First-principles data

crystal	symmetry	case	functional	remark	net magnetic moment μ [Bohr magnetons per atom]	observed
CoCuAl2	P4/mmm	-	GGA-PBE	-	0.12	-
MnS3Sb	No. 148	-	optB88-vdW+U	-	0.00	-
CoVS2Br2	-	sheet, +1.5% biaxial strain in its plane	LDA	-	0.33	-
SbSe4V	No. 187	(0001) biaxial strain, ε = -1%	PBE+D3(BJ)	-	0.15	-
Li2CrF6	P42/mnm	-0.5% uniaxial strain along [001]	GGA-PBEsol	-	0.22	-
CoWP	Pnma	-	GGA-PBE	-	0.00	-
Co2Cu3	R-3m	+3% biaxial strain in the (0001) plane	LAK	-	0.73	-
CdF7NaNi2	No. 74	-	r²SCAN	-	0.00	-
MnFeNi	I4mm	-	revTPSS	doubtful: the cells may be in different spin or electronic states, so their differences needn't come from the stated change	0.16	-
Fe2NiRu	No. 123	under uniaxial strain of +2% in the [001] direction	RPBE	-	1.38	-
HfSe4V	No. 164	(0001) biaxial strain, ε = +1%	PBE+D3(BJ)	-	0.18	-
GdKSeTe	No. 160	(0001) biaxial strain, ε = +2.25%	GGA-PBE	-	1.75	-
ClCrP	No. 156	constrained to the CrAsCl lattice	LDA	-	0.67	-
Al4Fe4GdZn4	No. 139	-	PBE+U	-	0.04	-
Ca2Co2O5	No. 55	-	GGA-PBEsol	-	0.50	-
Se4VZr	-	2D sheet	HSE	-	0.20	-
CoIrO6Sc2	No. 99	-	LDA	-	0.03	-
MnFePtNi	Pmmm	-	GGA-PBE	-	1.79	-
Ba3VO5	I4/mcm	-	GGA-PBE	-	0.11	-
Sc2Fe2Sn	P4/mbm	-	GGA-PBE	-	0.72	-
siderite (iron(II) carbonate)	-	(11-20) biaxial strain, ε = +2%	GGA-PBEsol	-	0.80	-
Ru3Ga	Fm-3m	-	LDA	-	0.25	-
SbTe4V	-	2D sheet	GGA-PBE	-	0.18	-
α-iron(II) sulphate	-	under uniaxial strain of -1.2% in the [100] direction	HSE03	-	0.67	-
CdMnTe2	No. 47	-	HSE03	-	0.00	-
CoIr	No. 129	ordered P4/nmm structure with 17% unlike-atom pairs	r²SCAN	-	1.05	-
LaO6RuSr2	No. 148	+3% biaxial strain in (11-20), no Poisson relaxation	GGA-PBE	-	0.30	-
F6KRbRh	No. 216	[001] axis strained by +1.5%, remaining dimensions unchanged	GGA-PBEsol	-	0.11	-
L21 Co2MnSi	-	at a pressure of 7.5 GPa	r²SCAN	-	1.25	Co2MnSi (L2_1 Heusler, Fm-3m) at ambient pressure: saturation moment per atom 1.242 μB (5 K, SQUID magnetometry)
CuF6MgNi	No. 163	-	r²SCAN	-	0.33	-
CoFe2Ni	No. 47	(100) biaxial strain, ε = +3%	GGA-PBE	-	1.84	-
cobaltic fluoride	No. 167	-	GGA-PBE	doubtful	0.53	-